Compound, Space group, Case, Method, Remark, Result, expt.
TaNbC2, P4/mmm, "(110) surface, 4.5 Å film", DFT-PBE, doubtful, electronic DOS in a window of about ±0.2 eV centered on the Fermi energy 0.398 states/eV per atom, -
alpha-AlH3, -, -, DFT-PBE, -, V/N 8.6 Å³ per atom, "AlH3 (Pnnm): volume = 9.52 Å³/atom (293 K, diffraction)"
HgCd2STe2, P3m1, "substitutional Bi impurity at the Te site (BiTe) (next to 1 Cd and 3 Hg), 1 of 8 replaced", DFT-r2SCAN, "doubtful: the moment doesn't fit the electron count, so bands are partly filled on this k-mesh", total magnetization of the cell 0.666 Bohr magnetons; maximum local spin moment 0.162 Bohr magnetons, -
lonsdaleite Si, -, -, DFT-PBE, -, theoretical VBM–CBM gap 0.38 eV, "band gap = 1.2 eV (4-layer polytype, optical transmission)"
VMoS2Se2, P-6m2, "neutral Mo vacancy (Vac(Mo)), 24-atom simulation cell", PBE+D3(BJ), -, electronic DOS in a window of about ±0.4 eV centered on the Fermi energy 0.647 states/eV per atom; spin polarisation in the vicinity of the Fermi level 4.61 %; total magnetization of the cell 4.578 Bohr magnetons; maximum local spin moment 0.739 Bohr magnetons, -
1T-PtSe2, P-3m1, with +2.4% equibiaxial strain applied parallel to (0001), PBE+D3(BJ), -, unit-cell parameter a 3.862 angstrom; c lattice constant 4.675 angstrom, "unstrained PtSe2 (CdI2 type, P-3m1): a = 3.73, c = 5.07 Å (X-ray diffraction)"
In4As3P, P-43m, "neutral P vacancy (VP), 32-atom simulation cell", DFT-PBEsol, -, theoretical largest eigenvalue gap in the neighborhood of the Fermi level 0.431 eV; theoretical gap between the highest occupied and lowest unoccupied levels 0.000 eV, -
HgZnSeTe, R3m, "substitutional Bi impurity at the Te site (BiTe), 1 of 7 replaced", DFT-PBEsol, -, unit-cell parameter a 4.249 angstrom; c lattice constant 21.69 angstrom; average distance from the impurity site to the 4 nearest atoms 2.754 angstrom; relative change in mean atomic volume -0.279 %, -
wurtzite MgSe, P63mc, "(11-20) surface, 8.4 Å film", PET-OMat-S+D3(BJ) (machine-learned potential), -, surface energy γ 0.59 J m⁻², -
YNbO4, P2/c, "neutral Nb vacancy (VNb), 24-atom simulation cell", DFT-r2SCAN, -, theoretical largest eigenvalue gap in the neighborhood of the Fermi level 1.913 eV; theoretical gap between the highest occupied and lowest unoccupied levels 0.000 eV, "undoped YNbO4 (C2/c): band gap = 4.1 eV (powder, absorption edge and luminescence excitation)"
W2MoS5Se, Cm, "sheet, 1 layer", DFT (LDA), doubtful, IP 6.03 eV, -
Cd4Te3Se, P-43m, -, revPBE+D3(BJ), -, V/N 32.6 Å³ per atom, -
LuVS4, I41/amd, "substitutional Hf impurity at the vanadium site (Hf(V)), 1 of 6 replaced", DFT-PBE, doubtful: it includes the strain energy of another functional's geometry, ΔE_sub -0.36 eV, -
GeS2, P42/nmc, "nanosheet, 4-layer", DFT (LDA), -, cleaving energy 0.27 J m⁻², -
MgZnF4, Cmmm, -, PET-MAD-S 1.6 (machine-learned potential), -, V/N 11.2 Å³ per atom, -
YSc2N3, Immm, -, HSE03, -, theoretical VBM–CBM gap 0.72 eV, -